formula, space group, system, theory, remark, result, experiment
Mn5CoZn4, P4/mmm, -, HSE06, -, volume 15.0 Å³/atom, -
MoPt2Cd, P4/mmm, -, r2SCAN, -, density 15.45 g/cm³; mean distance to the nearest neighbour 2.759 Å; lattice constant a 2.816 Å; lattice constant c 8.114 Å; mean distance from the Mo site to its 12 nearest neighbours 2.766 Å, -
VSn3S4Te4, P3m1, -, HSE06, -, theoretical band gap 0.00 eV, -
SrZn5Te6, C2/m, -, r2SCAN, -, theoretical band gap 0.72 eV, -
Au7Ge, Fm-3m, -, PET-OMAD-S (machine-learned potential), -, bulk modulus 148 GPa, -
CuBS2, P2_1, uniaxially strained by +1.5% along [001], r2SCAN, doubtful, electron effective mass 0.92 m_e, -
Ag3AuIn8, I4_122, -, HSE12, doubtful, density of states within about 0.4 eV of the Fermi level 0.298 states/eV per atom, -
Ni2Se3, P2_1/m, -, HSE06, -, theoretical band gap 0.00 eV, -
AuCrTe2, Cm, -, PBEsol, not the ground state; doubtful: it includes the strain energy of another functional's geometry, formation energy 0.10 eV/atom, -
SmCsSe2, R-3m, -, HSE06, -, magnetic moment 1.25 μB/atom, -
ordered GeSe0.5Te0.5, Pmn2_1, (010) in-plane biaxial strain of -1.2%, r2SCAN+rVV10, -, longest distance from Ge to its first shell of neighbours 2.745 Å; strain normal to the (010) plane 0.813 %, -
HgTe, F-43m, -, Stillinger-Weber (force field), -, shear modulus (Hill average) 14.42 GPa; Young's modulus (Hill average) 38.86 GPa; elastic constant C11 56.65 GPa; elastic constant C12 35.13 GPa; elastic constant C44 17.55 GPa; Poisson's ratio (Hill average) 0.347, "shear modulus = 14.6 GPa (290 K, Hill average from single-crystal stiffnesses), Young's modulus = 39.4 GPa (290 K, Hill average from single-crystal stiffnesses), C11 = 53.6 GPa (zinc blende, 300 K), C12 = 38.1 GPa (zincblende, 290 K), C44 = 21.1 GPa (single crystal), Poisson's ratio = 0.344 (isotropic average of measured elastic constants)"